## LaIrAl, (010) film, about 8 Å thick (on the ordered crystal's own axes), with Ga for the outermost Al
HSE06 results
work function: 2.96 eV

## InAl$_{3}$PAs$_{3}$ (space group #156), neutral Al vacancy (V$_\text{Al}$) (site 1 of 3), 32-atom cell
DD-RSH-CAM results
remark: doubtful: the moment doesn't fit the electron count, so bands are partly filled on this k-mesh
calculated widest gap near the Fermi level: 0.873 eV
calculated gap between filled and empty levels: 0.000 eV
net spin moment of the cell: 2 μB
largest spin moment on one atom: 0.253 μB

## Ta2MoZn (space group P4/mmm)
SG4 results
density of states within about 0.4 eV of the Fermi level: 0.489 states/eV per atom

## tin monoxide (space group #31)
vdW-DF results
volume: 22.7 Å³ per atom
experiment: SnO (P4/nmm): volume = 17.48 Å³/atom (diffraction)

## Sc$_{5}$Bi$_{3}$S (space group #193), W on the Bi site (W$_\text{Bi}$), 5.56% W
r2SCAN results
lattice constant a: 8.605 Å
lattice constant c: 6.296 Å
mean distance from the doped site to its 13 nearest neighbours: 3.161 Å
change in volume per atom: -0.166 %

## LuScCu$_{2}$O$_{2}$Se$_{2}$ (space group #99), neutral Lu vacancy (V$_\text{Lu}$), 32-atom cell
HSE06 results
remark: doubtful: the run may have ended in a false, metastable or unconverged electronic or spin state
calculated widest gap near the Fermi level: 2.197 eV
calculated gap between filled and empty levels: 0.000 eV

## Rh2O3(II)-type aluminum oxide, Zr on the Al site (Zr$_\text{Al}$), 1 in 16
PBEsol+SOC results
net spin moment of the cell: 0.999 μB
largest spin moment on one atom: 0.672 μB
largest orbital moment on one atom, in size: 0.032 μB

## ordered GaP$_{0.8}$Sb$_{0.2}$ (space group #8)
B1WC results
calculated widest gap near the Fermi level: 1.610 eV
calculated gap between filled and empty levels: 1.610 eV

## Na2PdO3 (space group C2/m), neutral Li interstitial, 36-atom cell
DD-RSH-CAM results
calculated widest gap near the Fermi level: 3.092 eV
calculated gap between filled and empty levels: 3.092 eV
net spin moment of the cell: 1 μB
largest spin moment on one atom: 0.661 μB

## La$_{2}$Au$_{3}$AgAl$_{4}$ (space group #115)
PBEsol results
density of states within about 0.4 eV of the Fermi level: 0.552 states/eV per atom

## Ba$_{4}$SrAu$_{2}$O$_{8}$ (space group #139)
r2SCAN results
formation energy: -2.14 eV per atom

## ordered SnS$_{0.25}$Se$_{1.75}$ (space group #8), two-dimensional structure, 1 layer
r2SCAN+D3(BJ) results
cleavage energy: 0.30 J/m²

## Ca$_{3}$Ti$_{5}$SbO$_{12}$ (space group #8), middle pair
r2SCAN results
lattice constant a: 9.962 Å
lattice constant b: 9.478 Å
lattice constant c: 10.19 Å
shortest distance between the two Sb atoms: 3.887 Å

## VCrB$_{2}$ (space group #38), Ti on the vanadium site (Ti$_\text{V}$), 1 in 7
PBEsol results
density of states within about 0.4 eV of the Fermi level: 0.510 states/eV per atom

## niobium(III) oxide (space group #15)
r2SCAN results
formation energy: -2.55 eV per atom

## MgCd6Se6Te (space group R3m), neutral Mg-on-Cd antisite (site 5 of 6), 42-atom cell, from the pure elements
r2SCAN results
formation energy: -1.37 eV

## Mn$_{4}$PSb$_{2}$As (space group #6)
PBEsol results
density of states within about 0.4 eV of the Fermi level: 0.648 states/eV per atom
spin polarisation near the Fermi level: -34.77 %
largest spin moment on one atom: 2.059 μB
energy of mixing from Mn4PAs3 and Mn4PSb3 in the Pm structure: 48.67 meV/atom

## (10-10)-oriented RhPdO$_{2}$ surface (space group #166), 4.4 Å film
PET-OMat-S (machine-learned potential) results
surface energy: 1.07 J/m²

## Cd$_{3}$SbClI$_{2}$ (space group #6), Te on the I site (Te$_\text{I}$) (2-fold site), 1 in 8
r2SCAN results
remark: doubtful
substitution energy: 1.51 eV

## TaW$_{3}$S$_{7}$Te (space group #156), Br on the S site (Br$_\text{S}$) (site 4 of 7), 1 in 28
rVV10 results
density of states within about 0.4 eV of the Fermi level: 0.323 states/eV per atom

## (10-10)-oriented Hf$_{3}$Rh$_{2}$NiGa$_{3}$ surface (space group #189), 18.4 Å film
r2SCAN+rVV10 results
density of states within about 0.2 eV of the Fermi level: 0.522 states/eV per atom

## TlAu3O6 (space group C2/m)
rVV10 results
hole mass (harmonic mean over directions): 1.349 m_e
shear modulus (Hill average): 28.52 GPa
Young's modulus (Hill average): 76.25 GPa
Poisson's ratio (Hill average): 0.337

## (110)-oriented Pd$_{2}$AuCu$_{3}$ surface (space group #123), 8.6 Å film
HSE06 results
remark: doubtful: it includes the strain energy of another functional's geometry
surface energy: 1.26 J/m²

## NaMnSi$_{2}$O$_{6}$ (space group #15), neutral Mn vacancy (V$_\text{Mn}$), 40-atom cell
HSE06 results
calculated widest gap near the Fermi level: 1.671 eV
calculated gap between filled and empty levels: 1.671 eV
net spin moment of the cell: 9 μB
largest spin moment on one atom: 2.717 μB

## AlB2-type TiB2 (space group P6/mmm), Ca substituting for Ti, 1 in 8
MS0 results
density of states within about 0.4 eV of the Fermi level: 0.168 states/eV per atom

## ScZr$_{3}$N (space group #221), neutral Sc vacancy (V$_\text{Sc}$), 35-atom cell, from the pure elements
MACE-MPA-0 (machine-learned potential) results
formation energy: 2.18 eV

## NbCuTe$_{2}$ (space group #11)
HSE06 results
density of states within about 0.2 eV of the Fermi level: 0.247 states/eV per atom

## Mg$_{2}$PtPd (space group #65), neutral Mg vacancy (V$_\text{Mg}$), 32-atom cell
r2SCAN results
mean outward shift of the defect site's first shell of neighbours: -0.041 Å
largest shift of a host atom: 0.101 Å

## Ga3AlN4 (space group Pmm2), neutral Ga vacancy (site 1 of 2), 32-atom cell
PBEsol results
calculated widest gap near the Fermi level: 1.689 eV
calculated gap between filled and empty levels: 0.316 eV
experiment: Ga3AlN4 (alloy, P63mc): band gap = 3.95 eV (film, 106 nm, 300 K, spectroscopic ellipsometry)

## HfSrB2C2(11-20) surface (space group P-3m1), film thickness 4.4 Å
r2SCAN results
surface energy: 1.13 J/m²

## MgZn3SeSTe2 (space group #5)
optPBE-vdW results
volume: 26.7 Å³ per atom

## rubidium strontium chloride RbSrCl3 (space group Pnma), (001) face, film thickness 15.2 Å
LDA results
calculated smallest direct gap: 4.469 eV